DFT results

cubic perovskite barium stannate / DFT (PBE) / average volume per atom: 15 A^3/atom [lab value: volume = 13.87 Å³/atom (diffraction)]
Nb2CAl MAX phase / DFT (PBEsol) / average volume per atom: 14 A^3/atom